Formula	Symmetry	Functional	Volume per atom [Å³ per atom]	experiment
GaCdLiS₃	Cm, #8	DFT-HSE06	21.7	-
Ga₂Si₂O₇	P1̄, #2	DFT-r2SCAN	11.0	-
BeSr₂O₃	Cmce, #64	DFT-r2SCAN	13.2	-
K2GeAs2	Ibam	DFT-HSE06	31.2	volume = 30.58 Å³/atom (diffraction)
In₃Rh₄Tb₂	Cmce, #64	DFT-r2SCAN	19.5	-
FeMg₂BiO₆	R3, #146	r²SCAN+U	11.2	-
Zn₂Ag₄Sc₃	Cccm, #66	r²SCAN+rVV10	18.1	-
half-Heusler GaLiSi	-	DFT-r2SCAN	16.8	volume = 18.83 Å³/atom (diffraction)
BiAs	R3m	r²SCAN+D4	28.0	-
Nb₆Sr₁₄O₂₉	P1, #1	DFT-HSE06	15.6	-
CaPo	Fm-3m	DFT-HSE06	35.0	-
CdIn5S8	F-43m	DFT-r2SCAN	23.6	-
SnCa₃F₂	Cmcm, #63	DFT-r2SCAN	22.9	-
AuAl	Pnma	DFT-r2SCAN	17.3	-
PuPb3	Pm-3m	DFT-r2SCAN	28.8	volume = 27.79 Å³/atom (diffraction)
CuPt₄Fe₃	P4/mmm, #123	DFT-r2SCAN	13.8	-
Pd2SeS	P42	r²SCAN+rVV10	18.5	-
Zn₁₅Cu₂Sc₂	R3̄m, #166	DFT-r2SCAN	14.7	-
Nb₇Li₃O₁₉	P6₃/m, #176	r²SCAN+rVV10	11.5	-
Tl₃Sc₁₀Sb₃	P6̄2m, #189	DFT-r2SCAN	23.4	-
RbSb₅S₈	Cm, #8	r²SCAN+rVV10	26.8	-
In3S4	R-3m	optB86b-vdW	22.4	In3S4 (Fd-3m): volume = 22.02 Å³/atom (diffraction)
NiCrAs	P6̄2m, #189	DFT-r2SCAN	13.5	volume = 13.09 Å³/atom (diffraction)
YCsTe₄	P4/nbm, #125	r²SCAN+rVV10	37.0	-
Pt₂NaSe₃	P6₃mc, #186	DFT-r2SCAN	22.9	-
InAgMg₁₄	P3m1, #156	DFT-r2SCAN	21.6	-
Hf3ZrO8	P1	DFT-r2SCAN	11.2	-
InNi₂Sc₄Si₄	C2/m, #12	DFT-r2SCAN	16.5	-
GaMn₄CuS₈	F4̄3m, #216	DFT-r2SCAN	18.2	-
Sc₃S₄	I4/mmm, #139	DFT-r2SCAN	19.7	-
Zr3Cu4Ga4	Immm	DFT-r2SCAN	15.8	-
Nb₆KSe₈	P6̄, #174	DFT-r2SCAN	20.9	-